DFT-PBEsol run on BaSrHfTiO6 [No. 47], -2% (100) biaxial strain finished: volume per atom = 13 Å^3/atom
SevenNet-0+D3(BJ) (machine-learned potential) run on Li8SnO6 (octalithium stannate) [No. 148] finished: volume per atom = 9 Å^3/atom; vs experimental value: volume 8.77 Å³/atom (diffraction)
MACE-MPA-0+D3(BJ) (machine-learned potential) run on ordered Hf0.25Zr0.75O2 [No. 25], -2% (001) biaxial strain finished: volume per atom = 11 Å^3/atom
DFT-PBE run on CaNb2O6 (calcium metaniobate) [No. 225] finished: volume per atom = 14 Å^3/atom; vs experimental value: CaNb2O6 (Pbcn): volume 12.41 Å³/atom (diffraction)